First-principles data

| formula | symmetry | case | observed | method | remark | result |
|---|---|---|---|---|---|---|
| CaO3Pt | Cmcm | - | - | HSE | - | calculated minimum direct band gap 3.27 eV |
| antifluorite potassium monoxide | - | - | a = 6.41 Å (C1) | r2SCAN+D3 | - | unit-cell parameter a 6.312 Å |
| sodium bromate | P213 | - | C44 15.1 GPa (298 K, ultrasonic pulse superposition) | vdW-DF-cx | - | C33 56.6 GPa; C44 15.8 GPa; C66 15.8 GPa |
| Heusler InPd2Ti | - | - | - | HSE | - | magnetization M 0.20 μ_B/atom |
| trigonal trimagnesium dibismuthide | - | - | shear modulus 13.4 GPa (resonant ultrasound spectroscopy), Young's modulus 36 GPa (by resonant ultrasound spectroscopy) | rVV10 | - | polycrystalline shear modulus G 12.8 GPa; tensile modulus (isotropic) 34.2 GPa; isotropic Poisson's ratio 0.339; C11 57.5 GPa; C12 31.1 GPa; C13 18.9 GPa |
| antiferroelectric orthorhombic lead hafnium oxide | - | - | volume 14.12 Å³/atom (diffraction) | PBE0 | - | volume per atom 14.1 A^3/atom |
| palladium thiophosphate | P-3m1 | geometry from r2SCAN plus rVV10 nonlocal correlation | optical gap 2.2 eV (approximate value) | LAK | - | calculated VBM–CBM gap 1.83 eV |
| calcium metatantalate | Pnma | geometry from r2SCAN plus rVV10 nonlocal correlation | - | r²SCAN | of the electrons alone, at long wavelengths | index of refraction 2.14; birefringence 0.181 |
| 1T-TiS2 | P-3m1 | - | band gap 0.17 eV (1T) | r2SCAN0 | - | calculated VBM–CBM gap 1.56 eV |
| sperrylite (platinum diarsenide) | - | - | - | r2SCAN+rVV10 | - | C33 342 GPa; C44 82.3 GPa; C66 82.3 GPa |
| scheelite LuLF | - | - | - | r2SCAN+D3 | - | E_form -4.03 eV/atom |
| double hexagonal close-packed lanthanum metal | - | - | a = 3.772 Å (double hexagonal close-packed (alpha)) | optB88-vdW | - | unit-cell parameter a 3.727 Å; cell parameter along the c axis 11.924 Å |
| cubic strontium dichloride | - | - | zone-centre TO phonon 138 cm⁻¹ (fluorite, single crystal, 300 K, infrared reflectivity) | vdW-DF2 | - | TO phonon wavenumber at the Brillouin zone centre 134 cm^-1 |
| B3Cd4O10Y | Cm | - | - | MS2 | - | E_form -2.06 eV/atom |
| kagome-staircase nickel orthovanadate | - | - | - | BEEF-vdW | - | polycrystalline shear modulus G 60.1 GPa; tensile modulus (isotropic) 155 GPa; isotropic Poisson's ratio 0.286; C11 190 GPa; C12 76.7 GPa; C13 80.5 GPa |
| H4Mg10O18Si3 | Pnn2 | - | H4Mg10O18Si3 (superhydrous B, Pnnm): formation enthalpy -9328 kJ/mol (298 K, drop-solution calorimetry) | r²SCAN | - | E_form -2.72 eV/atom |
| cubic vacancy-ordered double perovskite rubidium hexaiodotellurate(IV) | - | geometry from r2SCAN plus rVV10 nonlocal correlation | Rb2TeI6 (P4/mnc): optical gap 1.46 eV (300 K, diffuse reflectance) | DD-RSH-CAM with spin-orbit coupling | - | calculated VBM–CBM gap 2.04 eV |
| CaAlSiN3 | Cc | - | - | optB86b-vdW | - | E_form -1.48 eV/atom |
| EuGe3Ir | I4mm | - | - | LAK | - | E_form -0.54 eV/atom |
| tetragonal dimanganese antimonide | - | - | a = 4.077, c = 6.543 Å (tetragonal Cu2Sb-type, powder, 300 K, XRD Rietveld refinement) | r²SCAN | - | unit-cell parameter a 4.180 Å; cell parameter along the c axis 6.504 Å |
| tetraindium tritelluride | Pnnm | geometry from r2SCAN plus rVV10 nonlocal correlation | band gap 0.46 eV | LC-ωPBE | - | calculated VBM–CBM gap 4.09 eV |
| Na2O12Se4Zn3 | C2/c | - | - | r2SCANh | - | unit-cell parameter a 12.202 Å; lattice constant b 6.699 Å; cell parameter along the c axis 14.526 Å; unit-cell angle β 90.13 ° |
| Cs2SnP2Se6 | P21/c | - | - | B3LYP | it relaxed far from the starting structure | E_form -0.69 eV/atom |
| triclinic CuWO4 | P-1 | - | a = 4.71, b = 5.845, c = 4.888 Å (on the paper's own axes) | r2SCAN+rVV10 | - | unit-cell parameter a 4.670 Å; lattice constant b 4.859 Å; cell parameter along the c axis 5.822 Å; lattice angle α 88.04 °; unit-cell angle β 83.06 °; angle between the a and b axes 87.53 ° |
| 2H-WSe2 | P63/mmc | - | - | HSE | the highest of several in any direction | LO(Γ) frequency 319 cm^-1 |
| cubic perovskite barium titanium oxide | - | - | band gap 3.41 eV (thermal gap from high-temperature equilibrium conductivity (above 600 C), conductivity minimum vs PO2) | HSEsol | - | calculated minimum direct band gap 3.30 eV |
| InF3 | R-3c | - | band gap 8.2 eV | optB88-vdW | - | calculated minimum direct band gap 4.13 eV |
| common salt | - | - | bulk modulus 24 GPa (rock salt) | r²SCAN | - | bulk modulus B0 28 GPa |
| B1 cerium(III) nitride | - | - | formation enthalpy -326.4 kJ/mol (cubic, 298 K) | GGA-PBE | - | E_form -1.46 eV/atom |
| hexagonal perovskite Ba5O15Ta4 | - | - | volume 14.23 Å³/atom (diffraction) | r2SCAN+D4 | - | volume per atom 14.3 A^3/atom |
| cubic thallium manganese trichloride | - | - | - | r2SCAN+U+rVV10 | - | polycrystalline shear modulus G 20.4 GPa; tensile modulus (isotropic) 52.7 GPa; isotropic Poisson's ratio 0.288; C11 74.3 GPa; C12 25.0 GPa; C13 25.0 GPa |
| elemental lead | Fm-3m | - | longitudinal speed of sound 2219 m/s (fcc, polycrystal), transverse speed of sound 690 m/s, or 0.69 km/s (polycrystal, 293 K, isotropic, unbounded solid), Debye temperature 90 K (bulk value, not surface) | rev-vdW-DF2 | - | longitudinal sound speed 2.31 km s⁻¹; shear wave velocity 1.04 km s⁻¹; characteristic Debye temperature Θ 109 K |